First-principles data

InSbSe2Te, sheet by HSE06 => calculated lowest direct band-gap energy E$_{dir}$ 1.539 eV
Sn$_2$SSe$_3$ in #164, under 1 GPa by HSE06@PBE => calculated lowest direct band-gap energy E$_{dir}$ 1.596 eV
Mg$_3$Sb$_2$ in #164, -0.8% uniaxial strain parallel to [0001] by PBEsol (remark: doubtful: the gap is so narrow that the bands may be crossed or inverted) => calculated lowest direct band-gap energy E$_{dir}$ 1.028 eV
Ag$_3$NaS$_2$ in #72, constrained to the Ag$_3$CuS$_2$ lattice by mBJ => calculated lowest direct band-gap energy E$_{dir}$ 2.276 eV
HgZn$_3$Se$_2$Te$_2$ in #25, +1.5% uniaxial strain parallel to [100] by PBEsol => calculated lowest direct band-gap energy E$_{dir}$ 0.325 eV
Na2CO3 in C2/m by revPBE => calculated lowest direct band-gap energy E$_{dir}$ 4.412 eV
LaScO$_3$ in #194, +3% uniaxial strain parallel to [0001] by HSE06 => calculated lowest direct band-gap energy E$_{dir}$ 4.948 eV [measured: unstrained LaScO3 (Pnma): band gap = 6.0 eV (onset of optical conductivity)]
CaMgAsBr in Pmm2, on the lattice of CaMgAsI by HSE06 => calculated lowest direct band-gap energy E$_{dir}$ 1.901 eV
Sc2AlN3 in C2/m by r2SCAN => calculated lowest direct band-gap energy E$_{dir}$ 1.716 eV
Sc$_3$LaO$_6$ in #146 by HSE06 => calculated lowest direct band-gap energy E$_{dir}$ 6.015 eV
K$_2$SeBr$_6$ in #225 by HSE06@PBE => calculated lowest direct band-gap energy E$_{dir}$ 2.753 eV
Zn$_3$S$_2$Se in #156, (0001) in-plane biaxial strain of -4.5% by PBE+D3(BJ) => calculated lowest direct band-gap energy E$_{dir}$ 1.430 eV